Calculated properties

At the r2SCAN meta-GGA level, B20 rhodium germanide (P213) (remark: metallic, and in good metals electrons carry most of the heat) shows a ratio of bulk to shear moduli (K/G) of 1.85, a vl of 4.11 km/s, a transverse sound velocity of 2.30 km/s, a mean acoustic wave velocity of 2.56 km/s, a θD of 311 K and a lower limit of lattice thermal conductivity of 0.81 W m-1 K-1. Experiment gives RhGe (P213) a Debye temperature of 357 K (calorimetric, T^3 term of the low-temperature heat capacity).
At the r2SCAN meta-GGA level, SrPd4Sb2 (P42/mnm) (remark: metallic, and in good metals electrons carry most of the heat) shows a ratio of bulk to shear moduli (K/G) of 3.08, a vl of 4.14 km/s, a transverse sound velocity of 1.97 km/s, a mean acoustic wave velocity of 2.22 km/s, a θD of 242 K and a lower limit of lattice thermal conductivity of 0.61 W m-1 K-1.
At the r2SCAN meta-GGA level, Hf2Co3Ni (R-3m) (remark: metallic, and in good metals electrons carry most of the heat) shows a ratio of bulk to shear moduli (K/G) of 2.28, a vl of 4.83 km/s, a transverse sound velocity of 2.54 km/s, a mean acoustic wave velocity of 2.84 km/s, a θD of 354 K and a lower limit of lattice thermal conductivity of 0.97 W m-1 K-1.
According to r2SCAN+rVV10, chlorotrifluoromethane (Cmc21) has a ratio of bulk to shear moduli (K/G) of 1.92, a vl of 2.59 km/s, a transverse sound velocity of 1.44 km/s, a mean acoustic wave velocity of 1.60 km/s, a θD of 192 K and a lower limit of lattice thermal conductivity of 0.49 W m-1 K-1.